Simulation summary

sodium silver indium hydride (Na₄AgInH₈) [Cmmm, orthorhombic] by GGA-PBE → cell volume per atom 15.2 Å³/atom
copper tin oxide (CuSnO₂) [P4/nmm, tetragonal] by rev-vdW-DF2 → cell volume per atom 14.7 Å³/atom
zirconium nitride [P6₃/mmc, hexagonal] by MACE-MPA-0 (machine-learned potential) → formation energy from the elements -1.41 eV atom⁻¹; vs expt.: ZrN (Fm-3m): formation enthalpy -368.4 kJ/mol (298 K)
hafnium tungsten oxide (HfWO₅) [I4mm, tetragonal] by LAK → conduction-band effective mass 0.51 mₑ
ordered IrNiGe₀.₇₅Si₁.₂₅ [Pm, monoclinic] by GGA-PBEsol → mean first-shell distance ⟨R⟩ for the Ir site 2.510 Å
FeTi₂S₂Se₂ [C2/m, monoclinic], pressurized to 20 GPa by GFN1-xTB (tight binding) (remark: doubtful: it relaxed to a cell whose proportions differ from the given one's by over 8%) → average DOS within approximately ±0.2 eV of the Fermi level 1.429 states/eV per atom
lanthanum iron aluminum oxide (La₂FeAlO₆) [P4/mmm, tetragonal] by RPBE (remark: doubtful) → maximum local spin moment 2.671 Bohr magnetons
platinum disulfide, 2D sheet, lattice parameters set to PtSe₂ values by GGA-PBEsol → calculated smallest valence-to-conduction band gap at the same k-point 1.481 eV
TaCo₂ intermetallic [Fd3̄m, cubic], +0.5% biaxial strain parallel to (111) by EAM (force field) → cell volume per atom 13.1 Å³/atom; vs expt.: unstrained TaCo2 (Fd-3m): volume 12.59 Å³/atom (diffraction)
L12 triiron aluminide, antiferromagnetic order between adjacent (111) planes by GGA-PBEsol → average DOS within approximately ±0.4 eV of the Fermi level 1.187 states/eV per atom, maximum local spin moment 1.590 Bohr magnetons, energy difference E − E(FM start) 154.5 meV per Fe atom; vs expt.: Fe3Al (Fm-3m): ordered moment 1.46 μB (for Fe, Fe II site, average)
sodium hydroxide [Pbcm, orthorhombic] by RPBE → formation energy from the elements -1.28 eV atom⁻¹; vs expt.: NaOH (rhombic, Cmcm): formation enthalpy -425 kJ/mol, or -1.47 eV/atom (298 K)
zinc-blende aluminum phosphide, under uniaxial strain of +3% in the [001] direction, other dimensions fixed by GGA-PBE (remark: without LO-TO splitting) → ω_max(Γ) 413 cm^-1; vs expt.: unstrained AlP (F-43m): zone-centre TO phonon 54.6 meV (300 K)